Simulation summary

[PBEsol] Mg2TaN3 (space group C2/c): electron effective mass = 0.57 electron masses
[HSE06] GdLa2O4Cl (space group P4/mmm): electron effective mass = 0.59 electron masses
[TPSS] Zr2SiGeO8 (space group I-4m2): electron effective mass = 0.88 electron masses
[v2-sregTM] AgAlS2 (space group R-3m): electron effective mass = 0.42 electron masses
[r2SCAN] Sr4Zr3O10 (space group I4/mmm), uniaxial ε_[100] = +3%, ε⊥ = 0: electron effective mass = 0.55 electron masses
[PBEsol] wurtzite ZnS (space group P63mc): electron effective mass = 0.17 electron masses; vs measured: electron mass 0.28 m_e (experimental value quoted from Madelung's 1992 compilation)
[GLLB-SC] Mg4Cd4S7Se (space group P3m1), with the lattice vectors of Mg4Zn4S7Se: electron effective mass = 0.25 electron masses
[LDA] HgCN2 (space group P21/c): electron effective mass = 0.87 electron masses
[PBEsol] Ga3Al3Sb2PAs3 (space group Cm), uniaxial strain ε = +3% along [100]: electron effective mass = 0.22 electron masses
[PBEsol] BaMg2P2O8 (space group P-3), biaxially strained by -2% in the (0001) plane: electron effective mass = 0.50 electron masses
[r2SCAN] MgCdZn2S4 (space group I-42m), biaxially strained by +1.5% in the (001) plane: electron effective mass = 0.21 electron masses
[r2SCAN] MgMn2SnO6 (space group R3) (remark: doubtful: the gap is so narrow that the bands may be inverted): electron effective mass = 0.82 electron masses
[LDA] MgPbZn4Te6 (space group P3m1): electron effective mass = 0.74 electron masses
[r2SCAN] LuAlH6 (space group R-3m), at 6 GPa (remark: doubtful): electron effective mass = 0.29 electron masses
[LMBJ] ScHf2NbO8 (space group I-4m2): electron effective mass = 1.48 electron masses
[PBEsol] Sc3In3WO12 (space group R3) (remark: doubtful): electron effective mass = 2.70 electron masses